Simulation summary

Ga-Bi compound GaBi, film with its surfaces parallel to the (110) planes, ~13 Å thick | rVV10 (remark: doubtful) | DOS near EF (about ±0.2 eV): 0.060 states/eV per atom
ε-Fe2N-type W₂C, sulfur atom occupying a carbon lattice site (SC) (site 2 of 2), site fraction 1/9 | GGA-PBE | DOS near EF (about ±0.4 eV): 0.581 states/eV per atom
ordered CdTe₀.₇₅Se₀.₂₅ (P4̄3m, no. 215) | PET-OMAD-S (machine-learned potential) | bulk modulus B: 43 GPa
scandium aluminum gallium oxide ScAl₂GaO₆ (R3, no. 146) | GGA-PBEsol | volume: 9.5 A^3/atom
CdGeAs₂, film with its surfaces parallel to the (110) planes, ≈8-Å-thick layer with the outermost As substituted by Bi, indices in the ordered crystal's lattice basis | revPBE | calculated minimum direct band gap: 0.677 eV
vanadium cobalt nickel silicide VCoNiSi₆ (I4mm, no. 107), (100) facet, 3.6 Å thick film | PET-OMat-S (machine-learned potential) | surface formation energy: 1.40 J/m2
Mn-Ga-Sn compound MnGaSn (P4/nmm, no. 129) | DFT-LDA | volume: 16.2 A^3/atom
4H-SiC, boron atom occupying a carbon lattice site (BC) (site 2 of 2), site fraction 1/16 | r²SCAN | a-axis length: 3.086 Å | lattice constant c: 10.16 Å | mean distance between the dopant and its 4 nearest neighbours: 1.944 Å | relative change in mean atomic volume: 1.422 %
half-Heusler HfPtGe(110) slab (F4̄3m, no. 216), 4.3 Å thick film | GGA-PBEsol | surface formation energy: 1.99 J/m2
TiNbO4 (Cmmm), (010) surface, 6.8 Å film | WC | work function: 4.26 eV
Ga₃P₃H₂ (R3m, no. 160), freestanding sheet, number of layers: 1 | DFT-LDA (remark: doubtful) | ionization potential (IP): 3.69 eV
Ti-Fe-Co compound Ti₂FeCo (P4/mmm, no. 123) | GGA-PBE | magnetic moment: 0.21 μB per atom
hafnium zirconium sulfide HfZr₂S₆ (C2/m, no. 12), freestanding sheet, N = 2 layers | GLLB-SC | calculated minimum direct band gap: 2.303 eV
rubidium potassium aluminum fluoride RbKAl₂F₈ (Cmmm, no. 65), neutral fluorine interstitial (Fᵢ), 24 atoms per supercell | r²SCAN+rVV10 | calculated largest energy gap near the Fermi level: 6.247 eV | calculated energy gap between occupied and unoccupied states: 1.839 eV
scandium indium aluminum nitride Sc₂InAl₃N₆ (Amm2, no. 38) | GGA-PBEsol | calculated largest energy gap near the Fermi level: 0.602 eV | calculated energy gap between occupied and unoccupied states: 0.602 eV
NiAs-type VP | GGA-PBEsol | volume: 13.0 A^3/atom; vs experimental value: volume = 13.62 Å³/atom (diffraction)